Calculated properties

Q: What does DFT (r2SCAN) give for MgAl₂ (space group #71)?
A: The net spin moment is 0.00 μB/atom.

Q: What does hybrid DFT (HSE06) give for Li₂Si₃B₂O₁₀ (space group #122)?
A: The computed band gap Eg is 8.34 eV.

Q: What does hybrid DFT (HSE06) give for Ba₂OS (space group #129)?
A: The computed band gap Eg is 3.22 eV.

Q: What does hybrid DFT (HSE06) give for LiSbS₂ (space group #227)?
A: The computed band gap Eg is 1.96 eV.

Task: estimate the an independent-particle absorption spectrum (r²SCAN+rVV10, shifted to HSE06's gap) result for Hg4BrF (space group I4mm).
Answer: double refraction for 589 nm light 4.525 and computed blueshift of the optical absorption onset from the electronic band gap 0.02 eV

Task: estimate the r²SCAN+rVV10 result for Li₂SrCd₂ (space group #139).
Answer: V/N 26.0 Å3/atom

Q: What does hybrid DFT (HSE06) give for SrPbO₃ (space group #148)?
A: The computed minimum direct band gap is 3.09 eV, the mass per unit volume is 7.22 g cm⁻³ and the energy above the lowest-energy combination of other phases is 12 meV per atom.
Experiment gives SrPbO3 (Pnma) a band gap of 1.76 eV (optical). Experiment gives SrPbO3 (orthorhombic distorted perovskite, Pnma) a density of 7.79 g/cm³.

Task: estimate the r²SCAN+rVV10, averaged at 300 K result for KAuTe2 (space group P4/mbm).
Answer: average effective mass of holes 1.10 m0

Q: What does r²SCAN+rVV10 give for LuHCl (space group R-3m)?
A: The formation energy is -1.62 eV/atom.

Q: What does DFT (r2SCAN) give for LiGe₂As₃ (space group #36)?
A: The V/N is 23.2 Å3/atom.

Task: estimate the hybrid DFT (HSE06) result for NaN3 (space group R-3m).
Answer: computed minimum direct band gap 5.92 eV and mass per unit volume 1.81 g cm⁻³
In the lab, it shows a density of 1.846 g/cm³ (hexagonal, 293 K).

Q: What does anisotropic Eliashberg theory in r²SCAN give for Nb12AlGe2Sb (space group Fm-3)?
A: The superconducting transition temperature from anisotropic Eliashberg theory with the r2SCAN functional is 25.3 K.